Simulation summary

Compound & Space group & System & experimental value & Functional & Remark & Result \\
\hline
ordered In$_{1.5}$Ga$_{0.5}$O$_3$ & Ia$\bar{3}$, #206 & - & - & HSE06 & - & calculated E$_g$ (direct) 2.83 eV; bandgap calculated with spin–orbit coupling (SOC) 2.75 eV \\
Sr3Ga2O6 & I4/mmm & - & - & HSE06 & - & calculated electronic band gap 2.9 eV \\
Na3Ni2SbO6 & C2/m & - & - & r²SCAN+U & - & shear modulus 75 GPa; E 187 GPa \\
InSiAs & Imm2, #44 & - & - & r²SCAN+rVV10 & - & enthalpy of formation -0.1 eV per atom \\
MnCo$_3$Si$_4$ & R3, #146 & (3$\bar{1}$$\bar{2}$1) face & - & r2SCAN & - & surface energy per unit area 2.0 J m⁻² \\
AgBiSCl2 & Cmcm & - & volume 24.02 Å³/atom (diffraction) & r²SCAN+rVV10 & - & volume per atom 24 Å3/atom \\
LaCuAl$_3$ & I4mm, #107 & - & - & the RPA on formation and cohesion (on r²SCAN's orbitals) & - & RPA formation energy -0.51 eV per atom \\
CeSb & Fm-3m & - & bulk modulus 71.5 GPa (powder, high-pressure X-ray diffraction) & r2SCAN & - & bulk modulus B$_0$ 52 GPa \\
Zr$_5$CuSb$_3$ & P6$_3$/mcm, #193 & - & - & r2SCAN & - & volume per atom 21 Å3/atom \\
ordered Sc$_{0.25}$Al$_{0.75}$N & Amm2, #38 & - & - & evGW0 from r²SCAN & - & minimum direct band gap (evGW0) 5.16 eV \\
In$_2$Ga$_4$O$_9$ & P$\bar{3}$c1, #165 & - & - & HSE06 & - & calculated E$_g$ (direct) 3.78 eV \\
C6N4 & P21/c & - & - & r²SCAN+D4 & - & total magnetic moment per atom 0.0 Bohr magnetons per atom \\
Y$_2$SeS$_2$ & Pnma, #62 & - & - & r2SCAN & - & volume per atom 23 Å3/atom \\
chalcopyrite lithium selenoindate & - & - & - & r²SCAN+rVV10 & - & enthalpy of formation -1.0 eV per atom \\
Co$_2$Sc$_2$O$_3$Se$_2$ & Immm, #71 & - & - & r²SCAN+U & - & shear modulus 48 GPa; E 126 GPa \\
CuMnGaS3 & Cm & (100) surface & - & r2SCAN & may be polar & surface energy per unit area 0.7 J m⁻² \\